Computed values

r2SCAN meta-GGA gives orthorhombic YDS (Y2Si2O7) (Pnma) a volume per atom of 13 Å^3/atom. In the lab, Y2Si2O7 (C2/m) shows a volume of 12.91 Å³/atom (100 K, diffraction).
r2SCAN meta-GGA gives MgSc6C2O6 (Cmcm) a ΔE_f of -2.7 eV atom⁻¹.